Computed values

Ti2InC (P6_3/mmc, hexagonal)
functional: SCAN
remark: doubtful: it includes the strain energy of another functional's geometry
formation energy per atom: -0.84 eV per atom

orthorhombic NbPO5 (Pnma, orthorhombic), -2% uniaxial strain along [100]
functional: GGA-PBEsol
average volume per atom: 14.5 Å^3/atom
measured: unstrained NbPO5 (Pnma): volume 14.25 Å³/atom (diffraction)

zinc-blende SnGe, +3% biaxial strain in the (001) plane
functional: GFN1-xTB (tight binding)
remark: without LO-TO splitting
highest phonon wavenumber at q = 0 (without LO–TO splitting): 222 cm^-1

AgNiO4 (Amm2, orthorhombic)
functional: GGA-PBEsol
ρ_calc: 6.244 g/cm³
mean NN distance: 1.944 angstrom
a-axis length: 4.156 angstrom
cell parameter along the b axis: 2.864 angstrom
unit-cell edge length c: 10.30 angstrom
Ni-site bond length averaged over the 4 nearest neighbours: 1.858 angstrom